Calculated properties

B2 nickel monoaluminide, +2% [111] uniaxial strain, lateral dimensions fixed; DFT (PBE); average distance from each atom to its closest neighbor: 2.510 Å; minimum first-shell coordination distance d_min of Al: 2.510 Å; distance from aluminum to the furthest atom in its first coordination sphere: 2.555 Å
B2NP (R3m), +3% biaxial strain in the (0001) plane; DFT-LDA; energy relative to the unstrained structure: 23.82 meV per atom; half-trace of the in-plane stress tensor (compression negative): 14.73 GPa
monoclinic AlInIr₄B₄ (C2/m, No. 12); DFT (PBEsol); average nearest-neighbor distance at the 8-coordinate In site: 2.779 Å
tetragonal NbHf₂N₃ (I4/mmm, No. 139), uniaxial strain ∥ [001]: +2.4%; DFT (r2SCAN); average transverse strain: -0.358 %
theta-alumina (C2/m, No. 12), [010], [100] shear strain component = +3%; rigid-ion Morse (force field); energy relative to the unstrained structure: 3.098 meV per atom; shear stress: 3.707 GPa
monoclinic NaCsH₂O₂ (Pm, No. 6); MACE-MPA-0 (machine-learned potential) (remark: doubtful: it relaxed to a cell whose proportions differ from the given one's by over 8%); ΔH_f: -1.39 eV atom⁻¹
spinel magnesium scandium sulfide; rVV10; theoretical band gap E_g: 1.52 eV; vs experiment: band gap 3.0 eV (powder, 300 K, optical)
orthorhombic MoTi₃CN (Imm2, No. 44), uniaxial strain ∥ [010]: +3%; DFT (r2SCAN); density of electronic states g(E) within roughly 0.2 eV on either side of the Fermi level: 0.426 states/eV per atom; energy relative to the unstrained structure: 11.11 meV per atom; σ (uniaxial, tension positive): 8.862 GPa
Au3Ag3Sn2 (Amm2), -3.6% biaxial strain in the (001) plane; DFT (PBE); density of electronic states g(E) within roughly 0.2 eV on either side of the Fermi level: 0.304 states/eV per atom; half-trace of the in-plane stress tensor (compression negative): -2.483 GPa
trigonal Al₃InN₄ (P3m1, No. 156), biaxial ε_∥ = -1.5%, (0001) plane; HSE06@PBE; theoretical direct gap E_g,dir: 2.478 eV
trigonal Zn₃MgTe₄ (P3m1, No. 156); DFT (PBEsol); theoretical direct gap E_g,dir: 1.102 eV; vs experiment: Zn3MgTe4 (alloy, F-43m): band gap 2.4 eV (UV-vis-NIR transmittance)
orthorhombic NiPtCo (Imm2, No. 44), uniaxial strain ∥ [100]: -0.75%; vdW-DF-cx; density of electronic states g(E) within roughly 0.2 eV on either side of the Fermi level: 0.945 states/eV per atom; mean Fermi velocity ⟨v_F⟩: 3.261 10⁵ m/s; spin polarization ratio near the Fermi energy: -59.98 %; maximum site-projected spin moment: 1.792 Bohr magnetons
trigonal Mn₂NCl (P3m1, No. 156), nonmagnetic calculation; DFT (PBEsol); atomic volume: 11.6 Å³/atom
tetragonal copper(I) vanadate (I4̄2m, No. 121), uniaxial strain ∥ [100]: +2%; MACE-MPA-0 (machine-learned potential); atomic volume: 12.2 Å³/atom
TaP (P63/mmc); MACE-MPA-0 (machine-learned potential) (remark: without LO-TO splitting); highest Γ-point phonon frequency: 378 cm-1; vs experiment: TaP (I41md): highest zone-centre phonon 411 cm⁻¹ (single crystal, Raman at room temperature)
GaAl3N4 (Pm); DFT-LDA; theoretical direct gap E_g,dir: 3.696 eV; vs experiment: Al0.75Ga0.25N (alloy, wurtzite, P63mc): band gap 5.25 eV (film, 300 K, deep-UV photoluminescence)